Calculated properties

CaYPS (No. 160); TASK; theoretical band gap: 1.50 eV
Mg4MnSTe4 (I-4), (100) surface, 4.9 Å film; r2SCAN (remark: doubtful: it includes the strain energy of another functional's geometry); surface energy γ: 0.56 J m-2
Ti3Zn2Ga (No. 65), (100) face, slab thickness = 7.9 Å; r2SCAN+SOC (remark: doubtful: it includes the strain energy of another functional's geometry); surface energy γ: 1.83 J m-2
Li2TlMnBr6 (P-1), (100) surface, 10.4 Å film; LDA (remark: doubtful: the cells may differ in a second way, such as a distortion that only some of them made, so their differences needn't come from the stated change); theoretical band gap: 0.19 eV
rhombohedral LaAlO3 (No. 167), P atom occupying an Al lattice site, x_P = 25%; LDA; theoretical largest energy gap near the Fermi level: 2.369 eV; theoretical highest occupied to lowest unoccupied eigenvalue gap: 2.369 eV [measured: undoped LaAlO3 (R-3c): band gap = 5.6 eV (single crystal, optical measurement)]
Mg3Al2Cd16Te21 (No. 8), two solute atoms near each other; r2SCAN; lattice parameter a: 7.951 Å; b-axis lattice constant: 13.78 Å; unit cell dimension c: 26.79 Å; d_min(Al–Al): 5.146 Å
MoO3-II (No. 11), Si atom occupying a Mo lattice site, substituted fraction x = 1/8; rVV10; net spin magnetic moment per cell: 2 μB; largest single-site spin moment (m_max): 0.922 μB
L12 AgCu3 (No. 221), (111) face, slab thickness = 6.4 Å; HSE06 (remark: doubtful: it includes the strain energy of another functional's geometry); surface energy γ: 1.12 J m-2
V3Co5 (No. 65); PBEsol; net spin moment: 0.02 μB/atom
NbTi2SnS8 (No. 5), atomically thin sheet, 3-layer-thick film; r2SCAN; work function: 5.76 eV
Ga5P4Sb (No. 82), neutral O in an interstitial position, 30-atom host supercell; revM06; theoretical largest energy gap near the Fermi level: 3.336 eV; theoretical highest occupied to lowest unoccupied eigenvalue gap: 3.336 eV
Mg3Ir2RhSn3 (No. 189), neutral antisite Rh on the Ir sublattice, 27-atom host supercell; optB88-vdW; D(E) averaged from about 0.4 eV below to about 0.4 eV above EF: 0.443 states/eV per atom
YFeIn5 (P4/mmm), neutral Y-on-In antisite (12-fold site), 28-atom cell; HSE06; D(E) averaged from about 0.4 eV below to about 0.4 eV above EF: 0.348 states/eV per atom; net spin magnetic moment per cell: 0.000 μB; largest single-site spin moment (m_max): 2.964 μB
MgHfZn2 (Fm-3m); r2SCAN; lattice parameter a: 6.495 Å
FeCoNi2 (No. 123), neutral antisite Fe on the Co sublattice, 32-atom host supercell; PBEsol; average nearest-neighbor outward relaxation at the defect site: 0.010 Å; max. displacement of host atoms: 0.024 Å
Ti2MoAl3 (No. 65), (100) face, slab thickness = 4.1 Å; PBEsol; surface energy γ: 1.83 J m-2
1T-TaS2 (P-3m1), Cr substituting for Ta, 11.1% Cr; r2SCAN+rVV10; D(E) averaged from about 0.4 eV below to about 0.4 eV above EF: 0.411 states/eV per atom; near-EF spin polarization: -4.13 %; net spin magnetic moment per cell: 2.5 μB; largest single-site spin moment (m_max): 2.624 μB
Na2PdCl6 (No. 148), atomically thin sheet, 2-layer-thick film; TASK; VBM depth below vacuum: 8.28 eV
Ca2Rh3Zn (No. 166), neutral antisite Ca on the Zn sublattice, 24-atom host supercell; r2SCAN+SOC; D(E) averaged from about 0.4 eV below to about 0.4 eV above EF: 0.738 states/eV per atom
Mg5STe4 (No. 119), (100) face, slab thickness = 6.7 Å; HSEsol (remark: doubtful: the cells may differ in a second way, such as a distortion that only some of them made, so their differences needn't come from the stated change); CBM depth below vacuum: 3.16 eV
Hf6Zr2Mn (No. 189), neutral antisite Hf on the Zr sublattice, 27-atom cell, μi = μi(pure element); r2SCAN+SOC (remark: doubtful: it includes the strain energy of another functional's geometry); formation enthalpy: -0.01 eV
SrNi2F6 (No. 162); PBEsol (remark: doubtful); electron effective mass m*: 5.27 m₀
Zr3TiN4 (P-1), O substituting for N (next to 1 Ti and 5 Zr), 1 in 16; r2SCAN; D(E) averaged from about 0.4 eV below to about 0.4 eV above EF: 0.369 states/eV per atom
MgLa2Cu4Si3 (No. 21); PBEsol; D(E) averaged from about 0.4 eV below to about 0.4 eV above EF: 0.457 states/eV per atom